First-principles data

- Cs2MnS2 (Ibam): r2SCAN+rVV10 crystallographic density D_x 4.01 g/cc, energy relative to the most stable decomposition products -37 meV per atom, atomization energy per atom 3.60 eV/atom
- BeSO4 (I-4): GGA-PBE shear modulus G 34 GPa, E 76 GPa
- Ba₂NbMoO₆ (Fm3̄m, cubic): HSE formation enthalpy -2.75 eV/atom
- O3-type NaCrS₂: r2SCAN+rVV10 crystallographic density D_x 3.28 g/cc, atomization energy per atom 4.04 eV/atom [measured: density 3.3 g/cm³ (caswellsilverite, calculated from cell, X-ray)]
- Gd2Ni5Cu8Al4 (C2/m): r²SCAN shear modulus G 57 GPa, E 150 GPa
- Mn2IrPt (I4/mmm): GGA-PBE crystallographic density D_x 14.79 g/cc, atomization energy per atom 5.52 eV/atom, electronic DOS g(E_F) 0.81 per eV per atom
- K₄Mn₃Br₁₂ (I4/m, tetragonal): r²SCAN site magnetic moment (max.) 4.17 μ_B, saturation magnetic polarisation J_s 0.00 T, energetic preference for ferromagnetism over the lowest-lying alternative ordering -7 meV per magnetic atom
- CuPSe₄ (C2/c, monoclinic): r²SCAN volume 29.5 Å³ per atom
- BaNi2ThO6 (Fm-3m): r2SCAN+U volume 11.5 Å³ per atom
- VFePt₂ (P4/mmm, tetragonal): GGA-PBE crystallographic density D_x 14.59 g/cc, energy relative to the most stable decomposition products 1 meV per atom, atomization energy per atom 5.76 eV/atom, electronic DOS g(E_F) 0.65 per eV per atom
- TmMg3 (C2/m): GGA-PBE formation enthalpy -0.04 eV/atom
- Gd₆PtAg₂ (P6̄2m, hexagonal): r²SCAN volume 27.5 Å³ per atom
- tephroite (Mn₂SiO₄): r2SCAN+U formation enthalpy -2.53 eV/atom [measured: formation enthalpy -1730.5 kJ/mol, or -2.5622 eV/atom (298 K)]
- K₂SnBr₆ (R3̄, rhombohedral): r2SCAN+rVV10 total magnetic moment per atom 0.00 μB per atom
- Zr4Ir4Si7 (I4/mmm): r²SCAN formation enthalpy -0.92 eV/atom
- Eu₂Nb₅O₉ (P4/mmm, tetragonal): r²SCAN (remark: the magnetic order is undecided) site magnetic moment (max.) 6.80 μ_B, saturation magnetic polarisation J_s 0.78 T, abs((N_↑ − N_↓)/(N_↑ + N_↓)) at E_F 12 %, energetic preference for ferromagnetism over the lowest-lying alternative ordering 2 meV per magnetic atom
- SrCaFe2O5 (Pmc21): r²SCAN site magnetic moment (max.) 3.73 μ_B, saturation magnetic polarisation J_s 0.00 T, energetic preference for ferromagnetism over the lowest-lying alternative ordering -299 meV per magnetic atom
- anti-Ruddlesden–Popper Ca₄As₂O (I4/mmm, tetragonal), gap: HSE06, wavelength: 589, thickness: 500: r2SCAN with independent particles and HSE06's gap, where absorption reaches 1 per μm (remark: by direct transitions alone, 0.26 eV above the indirect gap) photon energy at which the absorption coefficient reaches 1 μm⁻¹ 2.21 eV
- Ir₂MnAl (R3̄m, rhombohedral): r²SCAN volume 13.7 Å³ per atom
- CsAuO₂ (Cmcm, orthorhombic): r²SCAN shear modulus G 12 GPa, E 31 GPa
- Rb₂CuSbCl₆ (Fm3̄m, cubic): r2SCAN+rVV10 crystallographic density D_x 3.54 g/cc, energy relative to the most stable decomposition products 19 meV per atom, atomization energy per atom 3.16 eV/atom
- V₂O₃ (C2/c, monoclinic): r²SCAN total magnetic moment per atom 0.00 μB per atom
- manganite (MnO(OH)): r²SCAN bulk modulus 108 GPa [measured: bulk modulus 98 GPa (powder, synchrotron X-ray diffraction in a diamond anvil cell)]
- NbI₄ (Cmc2₁, orthorhombic): r2SCAN+rVV10 formation enthalpy -0.57 eV/atom [measured: formation enthalpy -260 kJ/mol]